First-principles data

We ran optB88-vdW on niobium phosphide (P$\bar{6}$m2) (-0.75% equibiaxial strain in (10$\bar{1}$0)) and found that its electronic density of states near the Fermi level (within about 0.2 eV) is 0.357 states/eV per atom, its mean magnitude of the group velocity on the Fermi surface is 2.975 10⁵ m/s, its total energy per atom referenced to zero strain is 1.964 meV atom⁻¹ and its mean in-plane stress (negative in compression) is -2.469 GPa.
When EuBi$_3$ (P4/mmm) (+1.5% biaxial strain in (001), no Poisson relaxation) is calculated with PBEsol, the net magnetic moment μ is 0.00 μB per atom.
When Ce$_2$ScLuO$_6$ (P3m1) is calculated with SevenNet-l3i5 (machine-learned potential), the heat of formation is -3.35 eV per atom.
We ran r²SCAN on GaInN$_2$ (P4/mmm) (lattice fixed to that of ScInN$_2$) and found that its electronic DOS g(E$_F$) is 0.128 states/eV per atom.
We ran r2SCAN+rVV10 on MnMg (Pm$\bar{3}$m) (remark: not the ground state) and found that its V/N is 18.0 A^3/atom.
When Ge2HfTiO8 (Immm) is calculated with PBEsol, the V/N is 10.4 A^3/atom.
When TaNbP$_2$ (Imm2) is calculated with MACE-MPA-0 (machine-learned potential), the heat of formation is -0.93 eV per atom.
When ScGa3 (Pm-3m) is measured, the volume is 17.17 Å³/atom (diffraction). When L12 ScGa3 (Pm-3m) is calculated with PBEsol, the V/N is 16.6 A^3/atom.
When YScBN$_3$ (Pm) is calculated with MACE-MPA-0 (machine-learned potential) (remark: doubtful: it relaxed to a cell whose proportions differ from the given one's by over 8%), the lowest zone-center optical phonon frequency (negative if imaginary) is -410.8 cm^-1.
When AuCu3-type ThSn$_3$ (Pm$\bar{3}$m) (-3% biaxial strain in (001), no Poisson relaxation) is calculated with rSCAN, the electronic density of states near the Fermi level (within about 0.2 eV) is 0.643 states/eV per atom, the mean magnitude of the group velocity on the Fermi surface is 6.203 10⁵ m/s, the total energy per atom referenced to zero strain is 26.21 meV atom⁻¹ and the mean in-plane stress (negative in compression) is -5.672 GPa.
When Ni$_5$ZnO$_8$ (F$\bar{4}$3m) is calculated with r²SCAN, the largest on-site spin moment is 1.760 μB.
We ran PBEsol on CdMgTe2 (P3m1) and found that its V/N is 33.6 A^3/atom.